At the Boltzmann equation in r²SCAN level, chalcopyrite LiInSe2 (space group I-42d) shows a proportion of κ$_L$ due to wave-like phonon tunnelling at 300 K (Boltzmann equation, r2SCAN) of 1.20 %, a κ$_L$,max/κ$_L$,min at 300 K (r2SCAN, BTE) of 1.35, a lowest directional κ$_L$ at 300 K (r2SCAN) of 6.29 W/(m K), a mean phonon Γ/ω at 300 K (r2SCAN BTE) of 1.22 % and an average κ$_L$ at 300 K (BTE, r2SCAN) of 7.04 W/(m K). As measured, LiInSe2 (Pna21) has a thermal conductivity of 4.9 W/(m K) (295 K). According to Boltzmann equation in r²SCAN+rVV10, B$_2$AsP (space group I-42d, tetragonal) has a proportion of κ$_L$ due to wave-like phonon tunnelling at 300 K (Boltzmann equation, r2SCAN) of 0.09 %, a κ$_L$,max/κ$_L$,min at 300 K (r2SCAN, BTE) of 1.00, a lowest principal lattice thermal conductivity at 300 K from the phonon Boltzmann equation with r2SCAN force constants of 268.31 W/(m K), a mean phonon Γ/ω at 300 K (r2SCAN BTE) of 0.11 % and an average κ$_L$ at 300 K (BTE, r2SCAN) of 268.73 W/(m K). At the Boltzmann equation in r²SCAN level, La$_3$Ge$_2$Cl (space group Immm, orthorhombic) shows a proportion of κ$_L$ due to wave-like phonon tunnelling at 300 K (Boltzmann equation, r2SCAN) of 1.40 % and a mean phonon Γ/ω at 300 K (r2SCAN BTE) of 1.08 %. At the Boltzmann equation in r²SCAN level, Mg7SiN6 (space group Ibam) shows a proportion of κ$_L$ due to wave-like phonon tunnelling at 300 K (Boltzmann equation, r2SCAN) of 10.36 %, a κ$_L$,max/κ$_L$,min at 300 K (r2SCAN, BTE) of 1.26, a lowest principal lattice thermal conductivity at 300 K from the phonon Boltzmann equation with r2SCAN force constants of 7.38 W/(m K), a mean phonon Γ/ω at 300 K (r2SCAN BTE) of 1.89 % and an average κ$_L$ at 300 K (BTE, r2SCAN) of 8.58 W/(m K). At the Boltzmann equation in r²SCAN level, Cu2ZnGeSe2S2 (space group Pmn21) shows a proportion of κ$_L$ due to wave-like phonon tunnelling at 300 K (Boltzmann equation, r2SCAN) of 2.00 %, a κ$_L$,max/κ$_L$,min at 300 K (r2SCAN, BTE) of 1.40, a lowest principal lattice thermal conductivity at 300 K from the phonon Boltzmann equation with r2SCAN force constants of 4.71 W/(m K), a mean phonon Γ/ω at 300 K (r2SCAN BTE) of 2.20 % and an isotropic average of the lattice thermal conductivity at 300 K at the r2SCAN level of 5.9 W/(m K). According to Boltzmann equation in r²SCAN, sodalite-type Al$_6$Ca$_4$O$_{13}$ has a proportion of κ$_L$ due to wave-like phonon tunnelling at 300 K (Boltzmann equation, r2SCAN) of 7.79 %, a κ$_L$,max/κ$_L$,min at 300 K (r2SCAN, BTE) of 1.00, a lowest principal lattice thermal conductivity at 300 K from the phonon Boltzmann equation with r2SCAN force constants of 6.15 W/(m K), a mean fractional phonon linewidth ⟨Γ/ω⟩ at T = 300 K from r²SCAN of 1.5 % and an isotropic average of the lattice thermal conductivity at 300 K at the r2SCAN level of 6.15 W/(m K). At the Boltzmann equation in r²SCAN+rVV10 level, magnesium zinc sulfide (MgZn$_2$S$_3$) (space group Cmc2$_1$, orthorhombic) shows a proportion of κ$_L$ due to wave-like phonon tunnelling at 300 K (Boltzmann equation, r2SCAN) of 0.94 %, a κ$_L$,max/κ$_L$,min at 300 K (r2SCAN, BTE) of 1.17, a lowest principal lattice thermal conductivity at 300 K from the phonon Boltzmann equation with r2SCAN force constants of 14.56 W/(m K), a mean phonon Γ/ω at 300 K (r2SCAN BTE) of 1.35 % and an average κ$_L$ at 300 K (BTE, r2SCAN) of 15.70 W/(m K). At the Boltzmann equation in r²SCAN+rVV10 level, NaInS2 (space group R-3m) shows a proportion of κ$_L$ due to wave-like phonon tunnelling at 300 K (Boltzmann equation, r2SCAN) of 5.00 %, a κ$_L$,max/κ$_L$,min at 300 K (r2SCAN, BTE) of 1.77, a lowest principal lattice thermal conductivity at 300 K from the phonon Boltzmann equation with r2SCAN force constants of 2.15 W/(m K), a mean phonon Γ/ω at 300 K (r2SCAN BTE) of 3.20 % and an average κ$_L$ at 300 K (BTE, r2SCAN) of 3.25 W/(m K).